First-principles data

| crystal | space group | case | theory | remark | result | experiment |
|---|---|---|---|---|---|---|
| Lu₆MoO₁₂ | R3̄ | keeping the Sc₆MoO₁₂ lattice | DFT-HSE06 | - | bulk modulus B0 272 GPa | - |
| HfZrRuCo | F4̄3m | - | DFT-PBEsol | - | heat of formation -0.49 eV atom⁻¹ | - |
| aluminium hydride (AlH₃) | R3̄c | under 10 GPa | GW (G₀W₀@PBEsol) | - | calculated minimum direct band gap 5.200 eV | AlH3 (R-3c) at ambient pressure: optical gap = 3.72 eV (powder, UV-vis diffuse reflectance absorption edge) |
| LiSeAsS | Cm | (100)-plane biaxial strain: +1%, cell clamped out of plane | DFT-r2SCAN | - | calculated band gap 0.74 eV | - |
| CuTlTe₂ | P4̄m2 | - | WC | - | lowest optical phonon frequency at Γ (imaginary shown as negative) 36.17 1/cm | - |
| FeSb2O6 | P42/mnm | - | TM | - | magnetization M 0.46 Bohr magnetons per atom | - |
| zirconium disulphide (ZrS₂) | P6̄m2 | - | rev-vdW-DF2 | doubtful: the gap is so narrow that the bands may be crossed or inverted | calculated minimum direct band gap 0.730 eV | - |
| YAgCuZn | F4̄3m | - | DFT-PBEsol | without LO-TO splitting | top zone-centre optical mode 192 1/cm | - |
| CaCoS₂O₈ | C2/m | +1% [100] uniaxial strain | evGW@r²SCAN | - | calculated band gap 7.98 eV | - |
| LaYMnRh₂ | Pmmn | - | SevenNet-l3i5 (machine-learned potential) | - | heat of formation -0.64 eV atom⁻¹ | - |
| SrCaZr₃O₈ | Cm | - | DD-r²SCANH | - | calculated minimum direct band gap 7.012 eV | - |
| Ca₃BiClBr₂ | P4/mmm | - | DFT-PBEsol | - | bulk modulus B0 32 GPa | - |
| Mg₄Ag₄Bi₃Sb | I4mm | - | DFT-HSE06 | - | electronic DOS in a window of about ±0.4 eV centered on the Fermi energy 0.152 states/eV per atom | - |
| HfNb3N2 | P4mm | - | DFT-HSE06 | - | volume per atom 13.6 Å³ per atom | - |
| CsAs4N3O6 | P6/mmm | +5.4% shear strain between [1-100] and [11-20] | DFT-HSE06 | - | calculated band gap 3.79 eV | - |
| ordered Al₂S₀.₅Se₂.₅ | C2/m | - | DFT-PBEsol | - | volume per atom 20.3 Å³ per atom | - |
| Sr₃ZnO₄ | Pm3̄m | - | DFT-HSE06 | - | volume per atom 15.6 Å³ per atom | - |
| monoclinic WO3 | P21/c | - | DFT-HSE06 | - | unit-cell parameter a 7.691 Å; b lattice parameter 7.486 Å; unit-cell edge length c 10.83 Å; calculated density 7.001 g cm⁻³; mean distance to the closest neighbouring atom 1.776 Å; ∠(a, c) of the conventional cell 135.1 ° | a = 7.297, b = 7.528, c = 7.68 Å (monoclinic, powder, P21/n setting, XRD Rietveld refinement, on the paper's own axes), density = 7.2 g/cm³ (monoclinic) |
| C₁₀H₆S₂ | P1̄ | under 0.5 GPa | GW (G₀W₀@r²SCAN) | - | calculated minimum direct band gap 4.428 eV | - |
| Fe6CoMn2Ni3 | P4mm | - | DFT-PBEsol | doubtful | electronic DOS in a window of about ±0.4 eV centered on the Fermi energy 1.124 states/eV per atom; DOS spin polarization near EF -16.33 %; maximum local spin moment 2.524 Bohr magnetons | - |
| anatase titanium(IV) oxide | - | under +2.25% shear between [001] and [100] | GLLB-SC | - | hole conductivity effective mass (directional harmonic mean) 1.872 m₀ | unstrained TiO2 (anatase, I41/amd): hole mass = 0.8 m_e |
| Pd₅PtC₂ | C2 | - | MACE-MPA-0 (machine-learned potential) | - | volume per atom 13.6 Å³ per atom | - |
| C₁₂H₈O₂S | C2/c | under 0.5 GPa | r²SCAN+D3(BJ) | - | me* 3.36 m₀ | - |
| In2Al3AsSb4 | Cm | - | rSCAN | doubtful: it includes the strain energy of another functional's geometry | heat of formation -0.30 eV atom⁻¹ | - |
| PtV2Ge4 | R-3m | on the lattice of PtNi2Ge4 | DFT (LDA) | - | electronic DOS in a window of about ±0.2 eV centered on the Fermi energy 1.113 states/eV per atom; maximum local spin moment 0.001 Bohr magnetons | - |
| CsRb₂Au₃Sb₂ | R3̄m | - | WC | - | hole conductivity effective mass (directional harmonic mean) 0.423 m₀; VRH shear modulus G 9.29 GPa; Hill Young's modulus EH 24.07 GPa; single-crystal elastic constant C11 29.66 GPa; single-crystal elastic constant C12 11.13 GPa | - |
| FrNa₂LiCu₂P₂ | C2/m | - | DFT-HSE06 | - | calculated minimum direct band gap 1.363 eV; median of the energy distribution of optical transitions 3.758 eV | - |
| Cd₅Mg₂STe₆ | Cm | - | DFT-r2SCAN | - | heat of formation -0.74 eV atom⁻¹ | - |
| RhSb₃Se₃S₅ | Cm | - | r²SCAN+rVV10 | - | electronic DOS in a window of about ±0.4 eV centered on the Fermi energy 0.383 states/eV per atom | - |
| MgCdHgS₃ | C222₁ | - | B3PW91 | - | calculated band gap 2.40 eV | - |
| Ba₂CdH₆ | I4/mmm | - | SevenNet-l3i5 (machine-learned potential) | - | lowest optical phonon frequency at Γ (imaginary shown as negative) -72.86 1/cm | - |
| PtPd5 | P-62m | - | EAM (force field) | - | volume per atom 14.8 Å³ per atom | - |